Relaxed structures from a DFT study of Pt on Te's site in TeO2 (P41212)

They can include metastable forms and reference structures, such as a clean host or a free molecule. Learned potentials proposed many of the starting structures, and made any amorphous part.

A periodic cell (O32PtTe15, atomic moments summing to 1.8 μB), relaxed in r2SCAN with forces of up to 0.28 eV/Å left:
48
Lattice="-9.6885 0 0 0 -9.6885 0 -4.8443 -4.8443 7.7035" pbc="T T T"
Te -4.665 -9.573 0.015
O -7.858 -0.984 0.412
O -3.091 -6.028 0.498
O -3.166 -1.209 0.538
O -8.055 -6.072 0.627
O -9.005 -3.483 1.331
O -4.177 -8.408 1.424
O -4.179 -3.632 1.427
O -9.242 -8.65 1.779
Te -7.447 -2.167 1.84
Te -2.545 -7.146 1.916
Te -2.591 -2.307 1.955
Te -7.367 -7.076 2.05
O -6.116 -10.323 2.427
O -10.878 -5.548 2.415
O -6.119 -5.583 2.46
O -11.162 -10.374 2.564
O -3.784 -11.52 3.348
O -8.598 -11.383 3.256
O -3.632 -6.583 3.338
O -8.494 -6.578 3.475
Te -9.882 -9.818 3.801
Te -4.982 -9.83 3.84
Te -9.813 -4.957 3.846
Te -4.956 -5.019 3.91
O -11.414 -3.618 4.215
O -6.642 -8.568 4.332
O -11.401 -8.441 4.364
O -6.52 -3.726 4.438
O -5.525 -6.257 5.186
O -10.426 -10.951 5.268
O -5.496 -10.919 5.28
O -10.396 -5.995 5.3
Te -11.934 -12.223 5.666
Te -11.978 -7.38 5.797
Te -7.136 -7.422 5.756
Te -7.003 -12.284 5.869
O -3.749 -4.352 5.921
O -13.218 -9.024 6.287
O -8.443 -9.032 6.276
O -8.308 -4.165 6.379
O -10.908 -12.906 7.076
O -6.025 -8.008 7.155
O -10.838 -7.925 7.197
O -5.801 -12.689 7.28
Pt -14.037 -14.044 7.702
Te -9.553 -9.561 7.695
Te -14.404 -9.514 7.678

A periodic cell (O32PtTe15, charge +2), relaxed in r2SCAN with forces of up to 0.19 eV/Å left:
48
Lattice="-9.6885 0 0 0 -9.6885 0 -4.8443 -4.8443 7.7035" pbc="T T T"
Te -9.516 -4.694 0.019
Te -4.691 -4.699 0.009
O -7.98 -6.029 0.533
O -3.09 -5.913 0.513
O -3.049 -1.081 0.488
Pt -9.724 -9.631 0.565
O -8.112 -1.111 0.678
O -4.212 -8.336 1.347
O -4.196 -3.504 1.417
O -8.974 -3.583 1.463
Te -2.605 -2.335 1.818
O -9.236 -8.31 1.896
Te -7.388 -7.114 1.948
Te -2.571 -7.106 1.871
Te -7.36 -2.328 1.93
O -10.533 -10.433 2.3
O -6.039 -10.389 2.338
O -10.917 -5.566 2.404
O -6.002 -5.601 2.401
O -3.497 -11.295 3.302
O -3.612 -6.626 3.358
O -8.423 -6.516 3.411
O -8.219 -11.552 3.602
Te -4.991 -9.808 3.785
Te -9.733 -9.65 3.868
Te -4.952 -5.076 3.881
Te -9.852 -5.011 3.851
O -11.395 -8.61 4.292
O -6.617 -3.835 4.281
O -6.623 -8.604 4.369
O -11.565 -3.794 4.4
O -5.526 -11.083 5.08
O -10.351 -11.008 5.138
O -10.362 -6.193 5.224
O -5.445 -6.234 5.268
Te -7.196 -12.208 5.461
Te -11.885 -12.114 5.643
Te -11.964 -7.448 5.739
Te -7.079 -7.404 5.766
O -8.445 -4.094 6.222
O -13.256 -9.048 6.261
O -8.458 -8.995 6.285
O -4.504 -13.47 6.625
O -5.724 -12.854 7.082
O -10.975 -12.847 7.117
O -10.887 -7.947 7.185
O -6.003 -7.944 7.229
Te -9.548 -14.341 7.648

A periodic cell (O32PtTe15, charge +4), relaxed in r2SCAN with forces of up to 0.28 eV/Å left:
48
Lattice="-9.6885 0 0 0 -9.6885 0 -4.8443 -4.8443 7.7035" pbc="T T T"
Te -9.507 -4.678 0.002
Te -4.682 -4.677 0.011
O -8.038 -6.071 0.515
O -3.103 -5.895 0.508
O -2.957 -1.027 0.472
Pt -9.711 -9.609 0.636
O -8.155 -1.154 0.678
O -4.248 -8.33 1.342
O -4.183 -3.45 1.389
O -8.951 -3.619 1.459
Te -2.595 -2.309 1.818
O -9.037 -8.387 1.926
Te -2.606 -7.107 1.861
Te -7.341 -2.327 1.926
Te -7.373 -7.045 1.977
O -10.522 -10.426 2.342
O -6.038 -10.409 2.288
O -10.923 -5.583 2.384
O -5.97 -5.622 2.379
O -3.502 -11.253 3.296
O -3.615 -6.635 3.375
O -8.399 -6.449 3.428
O -8.215 -11.578 3.636
Te -4.983 -9.811 3.737
Te -9.903 -5.014 3.85
Te -4.934 -5.09 3.897
Te -9.751 -9.682 3.951
O -11.38 -8.619 4.319
O -6.659 -8.528 4.256
O -6.584 -3.827 4.26
O -11.551 -3.78 4.378
O -5.575 -11.022 5.065
O -10.366 -11.026 5.218
O -10.398 -6.191 5.23
O -5.445 -6.233 5.292
Te -7.222 -12.182 5.391
Te -11.887 -12.157 5.68
Te -11.973 -7.45 5.746
Te -7.085 -7.408 5.73
O -13.262 -9.072 6.242
O -8.497 -8.997 6.233
O -8.489 -4.051 6.172
O -4.502 -13.468 6.691
O -11.026 -12.945 7.148
O -5.671 -12.831 7.131
O -6.02 -8.045 7.198
O -10.927 -7.947 7.217
Te -9.517 -14.355 7.631

A periodic cell (O32PtTe15, charge -2), relaxed in r2SCAN with forces of up to 0.21 eV/Å left:
48
Lattice="-9.6885 0 0 0 -9.6885 0 -4.8443 -4.8443 7.7035" pbc="T T T"
Pt -9.125 -9.12 0.002
Te -9.601 -4.678 0.011
Te -4.732 -4.729 0.005
O -7.831 -0.954 0.446
O -3.101 -6.032 0.521
O -3.095 -1.17 0.546
O -8.17 -6.047 0.655
O -4.186 -8.424 1.391
O -4.182 -3.601 1.394
O -9.039 -3.473 1.351
O -9.295 -8.442 1.918
Te -2.537 -7.19 1.897
Te -7.446 -2.147 1.854
Te -7.664 -7.293 1.989
Te -2.54 -2.27 1.962
O -6.099 -10.309 2.444
O -10.844 -5.591 2.399
O -6.124 -5.641 2.4
O -11.097 -10.386 2.564
O -3.769 -11.486 3.324
O -8.553 -11.4 3.31
O -3.612 -6.623 3.326
O -8.463 -6.548 3.553
Te -4.999 -5.057 3.783
Te -9.897 -9.845 3.923
Te -4.971 -9.814 3.854
Te -9.818 -4.973 3.853
O -11.403 -3.633 4.152
O -6.651 -8.626 4.388
O -11.471 -8.466 4.381
O -6.557 -3.717 4.4
O -5.539 -6.268 5.132
O -10.487 -10.98 5.295
O -5.461 -10.951 5.261
O -10.433 -6.009 5.301
Te -12.141 -12.509 5.713
Te -7.118 -7.386 5.743
Te -6.992 -12.291 5.849
Te -12.036 -7.384 5.805
O -13.296 -4.449 5.79
O -13.277 -9.027 6.311
O -8.454 -9.021 6.314
O -8.323 -4.192 6.354
O -10.897 -13.017 7.049
O -10.885 -7.946 7.189
O -6.021 -7.94 7.163
O -5.806 -12.673 7.265
Te -9.525 -14.442 7.696

A periodic cell (O32PtTe15, charge -4), relaxed in r2SCAN with forces of up to 0.24 eV/Å left:
48
Lattice="-9.6885 0 0 0 -9.6885 0 -4.8443 -4.8443 7.7035" pbc="T T T"
Pt -8.709 -8.696 0.027
Te -9.564 -4.753 0.05
Te -4.711 -4.711 0.01
O -7.895 -1.414 0.42
O -3.108 -5.972 0.55
O -3.161 -1.157 0.556
O -7.94 -5.747 0.773
O -4.181 -8.417 1.364
O -4.133 -3.579 1.399
O -9.204 -3.557 1.471
O -9.34 -8.115 1.877
Te -7.623 -7.247 1.929
Te -2.509 -7.18 1.871
Te -7.49 -2.393 1.917
Te -2.541 -2.238 1.968
O -6.154 -10.407 2.448
O -10.838 -5.605 2.42
O -5.964 -5.526 2.412
O -11.129 -10.294 2.554
O -3.781 -11.499 3.332
O -8.619 -11.423 3.28
O -3.59 -6.59 3.317
O -8.373 -6.442 3.598
Te -4.92 -5.029 3.847
Te -5.043 -9.881 3.858
Te -9.878 -9.758 3.879
Te -9.784 -4.952 3.861
O -11.302 -3.517 4.134
O -6.654 -8.613 4.389
O -11.43 -8.421 4.409
O -6.579 -3.764 4.438
O -5.458 -6.272 5.18
O -5.569 -10.986 5.275
O -10.385 -10.806 5.313
O -10.45 -5.982 5.316
Te -12.087 -12.45 5.782
Te -7.234 -12.328 5.806
Te -7.085 -7.38 5.758
Te -12.022 -7.346 5.86
O -12.958 -4.475 5.882
O -8.422 -8.985 6.323
O -8.406 -4.353 6.253
O -13.264 -9.019 6.359
O -10.603 -12.781 6.957
O -10.811 -7.953 7.176
O -6.003 -8.003 7.168
O -6.247 -12.742 7.291
Te -9.602 -14.406 7.672

A periodic cell (O32PtTe15, charge -3, atomic moments summing to 0.9 μB), relaxed in r2SCAN with forces of up to 0.26 eV/Å left:
48
Lattice="-9.6885 0 0 0 -9.6885 0 -4.8443 -4.8443 7.7035" pbc="T T T"
Pt -8.958 -8.955 0.005
Te -9.607 -4.723 0.014
Te -4.724 -4.723 0
O -3.121 -6.019 0.529
O -7.853 -1.198 0.457
O -3.099 -1.163 0.547
O -8.109 -5.954 0.676
O -4.201 -8.432 1.379
O -4.164 -3.591 1.387
O -9.09 -3.543 1.391
O -9.353 -8.295 1.927
Te -7.699 -7.309 1.95
Te -2.536 -7.193 1.888
Te -7.449 -2.287 1.889
Te -2.519 -2.255 1.96
O -6.124 -10.364 2.449
O -10.845 -5.604 2.404
O -6.068 -5.603 2.388
O -11.088 -10.355 2.549
O -3.758 -11.487 3.322
O -8.586 -11.439 3.295
O -3.607 -6.605 3.322
O -8.418 -6.499 3.558
Te -4.997 -5.031 3.789
Te -9.875 -9.844 3.919
Te -4.998 -9.841 3.852
Te -9.808 -4.963 3.853
O -11.348 -3.575 4.147
O -6.643 -8.603 4.382
O -11.45 -8.454 4.383
O -6.594 -3.741 4.411
O -5.508 -6.245 5.157
O -5.521 -10.969 5.254
O -10.446 -10.915 5.321
O -10.45 -6.001 5.3
Te -7.098 -7.364 5.744
Te -12.153 -12.544 5.757
Te -7.131 -12.292 5.815
Te -12.039 -7.379 5.815
O -13.144 -4.505 5.784
O -13.278 -9.045 6.323
O -8.438 -9.006 6.316
O -8.387 -4.246 6.312
O -10.8 -12.955 7.031
O -6.044 -12.694 7.249
O -10.867 -7.964 7.176
O -6.009 -7.945 7.159
Te -9.566 -14.451 7.689

A periodic cell (O32PtTe15, charge -1, atomic moments summing to 0.9 μB), relaxed in r2SCAN with forces of up to 0.25 eV/Å left:
48
Lattice="-9.6885 0 0 0 -9.6885 0 -4.8443 -4.8443 7.7035" pbc="T T T"
Pt -9.238 -9.237 0.002
Te -9.577 -4.701 0.008
Te -4.723 -4.722 0
O -7.877 -1.008 0.42
O -3.099 -6.021 0.514
O -3.148 -1.183 0.531
O -8.111 -6.09 0.634
O -4.196 -8.408 1.392
O -4.182 -3.61 1.41
O -9.02 -3.511 1.361
O -9.143 -8.52 1.833
Te -2.556 -7.173 1.907
Te -2.563 -2.281 1.94
Te -7.455 -2.168 1.852
Te -7.504 -7.206 2.029
O -6.106 -10.325 2.437
O -10.862 -5.584 2.408
O -11.091 -10.366 2.507
O -6.138 -5.61 2.454
O -3.747 -11.485 3.337
O -8.576 -11.4 3.292
O -3.638 -6.612 3.332
O -8.481 -6.581 3.524
Te -9.885 -9.835 3.85
Te -4.982 -9.827 3.854
Te -9.824 -4.98 3.853
Te -4.991 -5.041 3.854
O -11.428 -3.64 4.183
O -6.642 -8.595 4.369
O -11.458 -8.486 4.375
O -6.557 -3.735 4.414
O -10.452 -10.985 5.249
O -5.52 -6.249 5.195
O -5.479 -10.954 5.269
O -10.428 -6.021 5.297
Te -12.051 -12.346 5.675
Te -12.018 -7.4 5.799
Te -7.124 -7.408 5.764
Te -7.013 -12.301 5.853
O -13.371 -4.294 5.873
O -13.256 -9.038 6.311
O -8.456 -9.025 6.293
O -8.359 -4.175 6.344
O -10.938 -12.955 7.072
O -6.03 -7.992 7.176
O -10.869 -7.944 7.192
O -5.856 -12.723 7.287
Te -9.548 -14.421 7.698

A periodic cell (O32PtTe15, charge +1, atomic moments summing to 0.9 μB), relaxed in r2SCAN with forces of up to 0.32 eV/Å left:
48
Lattice="-9.6885 0 0 0 -9.6885 0 -4.8443 -4.8443 7.7035" pbc="T T T"
Te -4.655 -9.554 0.019
Pt -9.241 -9.245 0
O -7.88 -0.996 0.403
O -3.069 -5.994 0.483
O -3.193 -1.218 0.535
O -8.027 -6.07 0.636
O -8.999 -3.475 1.339
O -4.16 -8.374 1.416
O -4.194 -3.637 1.451
O -9.187 -8.656 1.741
Te -7.447 -2.164 1.842
Te -2.534 -7.109 1.905
Te -2.609 -2.318 1.949
Te -7.329 -7.053 2.063
O -6.106 -10.33 2.416
O -10.863 -5.536 2.408
O -11.17 -10.357 2.516
O -6.085 -5.558 2.48
O -8.6 -11.334 3.25
O -3.605 -6.538 3.345
O -3.769 -11.523 3.371
O -8.484 -6.579 3.469
Te -9.902 -9.805 3.754
Te -4.989 -9.836 3.847
Te -9.803 -4.955 3.848
Te -4.956 -5.045 3.947
O -11.419 -3.619 4.229
O -6.654 -8.575 4.323
O -11.367 -8.429 4.356
O -6.481 -3.734 4.446
O -10.406 -10.914 5.236
O -5.511 -6.285 5.212
O -5.496 -10.927 5.294
O -10.386 -5.997 5.3
Te -11.901 -12.176 5.65
Te -11.947 -7.373 5.802
Te -7.15 -7.444 5.761
Te -7.004 -12.289 5.868
O -3.784 -4.318 5.969
O -13.198 -9.009 6.291
O -8.46 -9.04 6.253
O -8.305 -4.162 6.368
O -10.904 -12.873 7.066
O -6.042 -8.032 7.164
O -10.819 -7.907 7.214
O -5.824 -12.717 7.298
Te -9.551 -9.555 7.697
Te -14.389 -9.504 7.678

A periodic cell (O32PtTe15, charge +1, atomic moments summing to 2.7 μB), relaxed in r2SCAN with forces of up to 0.26 eV/Å left:
48
Lattice="-9.6885 0 0 0 -9.6885 0 -4.8443 -4.8443 7.7035" pbc="T T T"
Te -4.671 -9.552 0.02
Pt -9.182 -9.185 -0.001
O -7.92 -0.958 0.416
O -3.075 -6.02 0.485
O -3.204 -1.208 0.547
O -8.056 -6.072 0.634
O -9.01 -3.462 1.321
O -4.192 -8.387 1.424
O -4.172 -3.64 1.443
O -9.221 -8.611 1.786
Te -2.546 -7.128 1.918
Te -7.45 -2.181 1.857
Te -2.599 -2.303 1.956
Te -7.356 -7.065 2.068
O -6.113 -10.338 2.412
O -10.867 -5.553 2.406
O -11.14 -10.373 2.533
O -6.119 -5.566 2.463
O -8.585 -11.382 3.268
O -3.631 -6.569 3.342
O -3.765 -11.51 3.372
O -8.484 -6.578 3.495
Te -9.882 -9.806 3.791
Te -4.996 -9.843 3.847
Te -9.813 -4.965 3.849
Te -4.958 -5.029 3.913
O -11.417 -3.62 4.201
O -6.645 -8.575 4.322
O -11.4 -8.456 4.361
O -6.528 -3.721 4.427
O -5.528 -6.26 5.196
O -10.412 -10.951 5.253
O -5.504 -10.934 5.297
O -10.402 -6.002 5.303
Te -11.913 -12.204 5.643
Te -7.023 -12.291 5.849
Te -11.967 -7.386 5.792
Te -7.136 -7.435 5.753
O -3.742 -4.357 5.918
O -13.213 -9.041 6.283
O -8.463 -9.022 6.263
O -8.293 -4.172 6.386
O -10.908 -12.903 7.068
O -6.033 -8.043 7.152
O -10.847 -7.916 7.215
O -5.792 -12.761 7.281
Te -9.551 -9.557 7.699
Te -14.389 -9.519 7.678

A periodic cell (O32PtTe15, charge +3, atomic moments summing to 0.9 μB), relaxed in r2SCAN with forces of up to 0.21 eV/Å left:
48
Lattice="-9.6885 0 0 0 -9.6885 0 -4.8443 -4.8443 7.7035" pbc="T T T"
Te -9.504 -4.676 0.025
Te -4.702 -4.691 0.004
O -7.989 -6.062 0.514
O -3.102 -5.848 0.534
O -2.994 -1.041 0.537
Pt -9.726 -9.777 0.72
O -8.069 -1.133 0.667
O -4.231 -8.283 1.324
O -4.257 -3.45 1.407
O -8.902 -3.596 1.477
Te -2.643 -2.368 1.828
O -9.261 -8.345 1.915
Te -7.365 -7.113 1.938
Te -2.606 -7.092 1.86
Te -7.271 -2.372 1.891
O -6.033 -10.388 2.336
O -10.466 -10.516 2.438
O -10.904 -5.57 2.393
O -6.008 -5.596 2.378
O -3.509 -11.329 3.329
O -3.632 -6.613 3.357
O -8.43 -6.541 3.389
O -8.161 -11.592 3.577
Te -4.973 -9.818 3.784
Te -4.942 -5.05 3.847
Te -9.84 -5.035 3.84
Te -9.759 -9.552 3.953
O -11.432 -8.616 4.319
O -6.613 -3.841 4.269
O -6.577 -8.582 4.399
O -11.546 -3.793 4.391
O -5.558 -11.088 5.069
O -10.308 -10.99 5.177
O -10.361 -6.231 5.206
Te -7.294 -12.13 5.298
O -5.408 -6.181 5.275
Te -11.845 -12.11 5.625
Te -11.993 -7.402 5.755
Te -7.027 -7.36 5.777
O -8.433 -4.083 6.203
O -13.257 -9.026 6.261
O -8.477 -8.949 6.295
O -4.701 -13.595 6.735
O -5.799 -12.967 7.135
O -10.985 -12.871 7.112
O -10.927 -7.911 7.205
O -5.962 -7.887 7.259
Te -9.524 -14.326 7.63

A periodic cell (O32PtTe15, charge +2), relaxed in r2SCAN with forces of up to 0.39 eV/Å left:
48
Lattice="-9.6885 0 0 0 -9.6885 0 -4.8443 -4.8443 7.7035" pbc="T T T"
Te -4.65 -4.721 0.03
Te -9.5 -4.649 0.071
O -0.305 -7.651 0.32
Pt -9.384 -9.528 0.381
O -3.059 -1.063 0.439
O -3.093 -5.98 0.551
O -7.874 -5.925 0.6
O -8.011 -1.111 0.691
O -4.235 -8.369 1.428
O -4.062 -3.512 1.389
O -8.963 -3.482 1.477
Te -2.557 -2.249 1.796
Te -2.59 -7.12 1.965
Te -7.212 -6.942 2.03
Te -7.278 -2.356 1.986
O -10.44 -10.103 2.143
O -6.058 -10.395 2.387
O -10.952 -5.55 2.443
O -5.94 -5.558 2.496
O -3.54 -11.292 3.263
O -8.48 -6.563 3.345
O -3.642 -6.611 3.455
O -8.181 -11.593 3.651
Te -4.958 -9.849 3.83
Te -9.815 -9.677 3.934
Te -9.905 -4.982 3.9
Te -4.86 -5.05 4.063
O -11.438 -8.573 4.349
O -6.616 -3.861 4.339
O -6.589 -8.584 4.376
O -11.581 -3.871 4.434
O -10.435 -11.034 5.017
O -5.542 -11.119 5.123
O -10.32 -6.22 5.258
Te -7.283 -12.207 5.43
O -5.476 -6.233 5.352
Te -12.151 -12.425 5.839
Te -11.951 -7.415 5.801
Te -7.108 -7.443 5.787
O -8.53 -4.054 6.203
O -8.462 -9.073 6.251
O -13.302 -8.99 6.295
O -13.338 -4.296 6.321
O -10.923 -12.781 7.226
O -10.872 -7.969 7.234
O -6.087 -8.016 7.28
O -6.14 -13.313 7.429
Te -9.569 -14.325 7.681

A periodic cell (O32PtTe15, charge +1, atomic moments summing to 0.9 μB), relaxed in r2SCAN with forces of up to 0.27 eV/Å left:
48
Lattice="-9.6885 0 0 0 -9.6885 0 -4.8443 -4.8443 7.7035" pbc="T T T"
Te -4.768 -9.511 0.01
Te -9.567 -4.684 0.018
Te -4.707 -4.708 0.02
Pt -9.558 -9.428 0.272
O -3.196 -1.145 0.448
O -8.056 -1.065 0.543
O -7.993 -5.997 0.564
O -3.123 -5.975 0.55
O -4.238 -8.38 1.417
O -9.049 -3.536 1.425
O -4.131 -3.539 1.415
O -8.989 -8.399 1.805
Te -2.59 -2.289 1.805
Te -7.471 -2.231 1.907
O -10.67 -10.184 2.016
Te -2.601 -7.13 1.954
Te -7.321 -7.022 1.987
O -6.07 -10.41 2.445
O -10.911 -5.575 2.437
O -6.084 -5.424 2.472
O -3.516 -11.319 3.303
O -8.528 -11.386 3.37
O -3.712 -6.572 3.369
O -8.426 -6.517 3.426
Te -9.797 -9.771 3.722
Te -4.996 -9.846 3.888
Te -9.858 -4.996 3.88
Te -4.98 -5.013 3.965
O -11.47 -8.53 4.282
O -6.646 -8.62 4.387
O -11.591 -3.863 4.396
O -6.596 -3.78 4.506
O -10.561 -11.013 4.978
O -5.428 -11.066 5.264
O -10.325 -6.168 5.274
O -5.523 -6.231 5.288
Te -11.996 -12.244 5.676
Te -11.965 -7.429 5.745
Te -7.161 -7.438 5.767
Te -7.071 -12.317 5.91
O -8.483 -9.055 6.275
O -13.305 -8.989 6.29
O -8.477 -4.112 6.312
O -13.496 -4.194 6.39
O -10.903 -12.75 7.119
O -10.885 -7.97 7.194
O -6.112 -7.988 7.246
O -6.069 -12.854 7.466

A periodic cell (O32PtTe15, charge -4), relaxed in r2SCAN with forces of up to 0.39 eV/Å left:
48
Lattice="-9.6885 0 0 0 -9.6885 0 -4.8443 -4.8443 7.7035" pbc="T T T"
Te -4.633 -4.735 0.058
O -7.818 -1.202 0.334
O -2.926 -6.06 0.426
O -3.002 -1.094 0.474
O -8.204 -6.183 0.616
Te -1.33 -1.599 1.24
O -4.085 -8.374 1.287
O -8.932 -3.602 1.268
O -4.112 -3.753 1.513
Te -2.447 -7.181 1.863
Te -7.356 -2.285 1.856
O -9.197 -8.305 2.132
Te -7.629 -7.303 2.101
O -6.043 -5.502 2.251
O -10.808 -5.597 2.435
O -6.019 -10.51 2.496
O -11.2 -10.068 2.781
O -8.692 -11.345 3.009
O -3.594 -6.57 3.218
O -8.285 -6.288 3.585
Te -4.902 -4.945 3.601
O -3.749 -11.637 3.839
Te -4.798 -10.123 3.934
Te -9.87 -4.864 3.901
Te -9.77 -9.678 4.005
O -6.753 -8.495 4.234
O -11.431 -3.641 4.204
O -6.57 -3.574 4.25
O -11.328 -8.395 4.509
O -5.533 -6.159 4.941
O -10.274 -10.982 5.247
O -10.456 -5.979 5.333
O -5.701 -10.81 5.479
Te -7.074 -7.293 5.606
Te -12.102 -12.386 5.715
Te -7.1 -12.393 5.826
Te -12.013 -7.352 5.908
O -13.276 -4.164 5.975
O -8.474 -4.266 6.134
O -13.148 -9.161 6.311
O -8.424 -8.89 6.371
O -5.868 -7.967 6.935
O -10.853 -13.046 7.096
O -6.051 -13.126 7.202
O -10.872 -7.909 7.291
Pt -14.364 -4.977 7.562
Te -9.51 -14.433 7.664
Te -14.386 -9.656 7.663

A periodic cell (O32PtTe15, charge -4, atomic moments summing to 1.8 μB), relaxed in r2SCAN with forces of up to 0.17 eV/Å left:
48
Lattice="-9.6885 0 0 0 -9.6885 0 -4.8443 -4.8443 7.7035" pbc="T T T"
Te -4.664 -4.74 0.042
O -3 -6.031 0.444
O -7.621 -1.208 0.401
O -3.024 -1.127 0.456
O -8.166 -6.192 0.584
Te -1.357 -1.633 1.234
O -4.121 -8.376 1.282
O -8.914 -3.611 1.282
O -4.194 -3.762 1.515
O -9.057 -8.543 1.757
Te -2.522 -7.191 1.847
Te -7.279 -2.289 1.897
Te -7.569 -7.355 2.002
O -10.864 -5.587 2.424
O -6.18 -5.525 2.401
O -5.936 -10.536 2.533
O -11.206 -10.084 2.783
O -8.635 -11.336 3.049
O -3.667 -6.589 3.219
O -8.497 -6.604 3.483
Te -4.953 -4.937 3.67
O -3.7 -11.652 3.883
Te -9.861 -4.918 3.865
Te -4.731 -10.102 3.953
Te -9.754 -9.675 3.968
O -6.647 -8.487 4.234
O -11.338 -3.618 4.194
O -6.547 -3.538 4.323
O -11.331 -8.377 4.497
O -5.533 -6.091 5.096
O -10.225 -10.92 5.247
O -10.45 -5.967 5.343
O -5.651 -10.764 5.484
Te -7.095 -7.335 5.612
Te -12.124 -12.385 5.672
Te -7.163 -12.247 5.815
Te -11.995 -7.352 5.92
O -13.314 -4.123 5.926
O -8.48 -4.176 6.141
O -13.148 -9.142 6.324
O -8.406 -8.935 6.353
O -5.891 -7.961 6.963
O -10.895 -13.062 7.107
O -6.141 -12.858 7.24
O -10.819 -7.942 7.253
Te -9.532 -14.421 7.625
Te -14.378 -9.654 7.681
Pt -14.39 -4.904 7.658

A periodic cell (O32PtTe15, charge -3, atomic moments summing to 0.9 μB), relaxed in r2SCAN with forces of up to 0.19 eV/Å left:
48
Lattice="-9.6885 0 0 0 -9.6885 0 -4.8443 -4.8443 7.7035" pbc="T T T"
Te -4.649 -4.73 0.054
O -2.989 -6.065 0.442
O -7.804 -1.163 0.36
O -2.931 -1.08 0.431
O -8.187 -6.189 0.582
Te -1.325 -1.605 1.249
O -4.122 -8.39 1.295
O -8.929 -3.601 1.283
O -4.165 -3.755 1.523
O -9.04 -8.551 1.782
Te -2.533 -7.186 1.885
Te -7.335 -2.262 1.874
Te -7.557 -7.327 2.002
O -10.883 -5.592 2.428
O -6.162 -5.52 2.375
O -5.978 -10.533 2.519
O -11.179 -10.056 2.763
O -8.673 -11.326 3.037
O -3.684 -6.593 3.247
O -8.49 -6.594 3.483
Te -4.951 -4.931 3.66
O -3.696 -11.646 3.885
Te -9.873 -4.926 3.867
Te -4.765 -10.12 3.956
Te -9.737 -9.664 3.98
O -11.357 -3.62 4.188
O -6.627 -8.48 4.257
O -6.572 -3.545 4.267
O -11.329 -8.403 4.503
O -5.552 -6.043 5.111
O -10.199 -10.937 5.238
O -10.466 -5.977 5.336
O -5.672 -10.813 5.49
Te -7.091 -7.319 5.622
Te -12.093 -12.344 5.654
Te -7.094 -12.365 5.848
Te -12.007 -7.36 5.896
O -13.304 -4.08 5.952
O -8.469 -4.234 6.134
O -13.166 -9.147 6.309
O -8.406 -8.918 6.365
O -5.875 -7.904 6.992
O -10.872 -13.058 7.094
O -6.058 -13.082 7.25
O -10.87 -7.897 7.286
Te -9.543 -14.411 7.63
Pt -14.318 -4.87 7.628
Te -14.386 -9.642 7.674

A periodic cell (O64PtTe31, atomic moments summing to 1.8 μB), relaxed in r2SCAN with forces of up to 0.15 eV/Å left:
96
Lattice="0 9.6885 -7.7035 9.6885 0 -7.7035 -9.6885 0 -7.7035" pbc="T T T"
O -1.449 8.987 -20.546
O 1.106 8.022 -19.851
Te -0.198 9.57 -19.279
Te 4.699 9.585 -19.25
O -1.709 6.014 -18.738
O -0.678 8.441 -17.816
O 4.16 8.461 -17.84
Te -2.252 7.148 -17.332
Te 2.56 7.134 -17.332
O -3.561 5.527 -16.817
O 1.306 5.51 -16.782
O -1.137 6.614 -15.906
O 3.698 6.61 -15.927
O -0.951 1.847 -15.83
Pt 0.52 0.522 -15.406
Te -4.691 5.003 -15.406
Te 0.133 5.004 -15.392
O -7.861 8.722 -14.99
O -3.094 3.686 -14.878
O 1.751 8.533 -14.909
O 6.545 8.49 -14.857
O -3.08 8.559 -14.904
O 1.642 3.615 -14.791
O -4.166 6.132 -13.996
O 0.681 6.124 -13.983
O 5.486 6.072 -13.977
O 0.469 1.095 -13.636
Te -7.446 7.546 -13.566
Te -2.568 2.566 -13.457
Te -2.553 7.445 -13.474
Te 2.306 7.405 -13.501
Te 7.108 7.378 -13.45
Te 2.279 2.614 -13.341
O -6.116 4.202 -12.978
O -1.234 4.15 -12.96
O -1.268 9.022 -12.979
O 3.612 9 -13.011
O -6.118 9.088 -12.961
O 3.583 4.123 -12.942
O -3.697 3.137 -12.058
O 1.206 7.934 -12.069
O -3.702 7.987 -12.079
O 6.01 3.092 -12.05
O 5.924 7.823 -12.038
O 1.19 3.18 -11.925
Te -4.999 4.739 -11.573
Te 4.746 9.507 -11.591
Te 4.734 4.706 -11.529
Te -0.193 4.763 -11.518
Te -0.124 9.508 -11.53
O -6.509 1.219 -11.189
O -6.604 6.032 -11.061
O -1.857 5.963 -11.07
O -1.752 1.234 -11.037
O 3.096 1.213 -11.046
O 3.136 6.01 -11.048
O -5.575 3.603 -10.155
O -0.706 8.286 -10.234
O -0.704 3.641 -10.089
O 4.194 3.596 -10.121
O 9.073 3.603 -10.141
O 4.131 8.483 -10.138
Te -7.097 2.276 -9.756
Te -2.291 2.322 -9.601
Te 2.568 2.306 -9.598
Te -2.307 7.13 -9.646
Te 2.558 7.131 -9.643
Te 7.545 2.256 -9.537
O -3.566 0.692 -9.121
O 1.286 0.703 -9.11
O -3.61 5.5 -9.126
O 1.268 5.527 -9.145
O 6.225 0.683 -9.03
O -6.078 1.65 -8.312
O -1.155 1.766 -8.2
O 3.725 1.756 -8.221
O -1.19 6.56 -8.247
O 3.686 6.607 -8.229
Te -4.693 0.142 -7.718
Te 5.021 0.141 -7.682
Te 0.154 0.161 -7.705
Te -4.715 4.979 -7.707
Te 0.137 5.02 -7.722
O -3.091 3.7 -7.184
O 1.746 3.717 -7.191
O 0.68 6.207 -6.363
O -4.191 1.31 -6.322
O 0.696 1.283 -6.292
O 5.523 1.265 -6.254
Te -2.566 2.567 -5.773
Te 2.293 2.572 -5.801
O -1.254 4.176 -5.264
O 1.181 3.099 -4.366
Te -0.116 4.714 -3.864
O -1.665 1.137 -3.265
O 1.132 0.506 -1.769
